Computed values

InCu4Li [F-43m, no. 216]; GGA-PBEsol; volume 13.7 Å3/atom
Na2GeO3 [Cmc21, no. 36]; r2SCAN meta-GGA; volume 13.7 Å3/atom; vs experiment: volume = 13.78 Å³/atom (diffraction)
Ir4NiCoSi4 [P-3m1, no. 164], 2:2 superlattice; r2SCAN meta-GGA; D(E) averaged from about 0.4 eV below to about 0.4 eV above EF 0.333 states/eV per atom
MgZnC [P4/nmm], 1 + 1 superlattice; TM; direction-averaged hole mass mh (harmonic mean) 0.227 m0; 50th-percentile optical transition energy 4.300 eV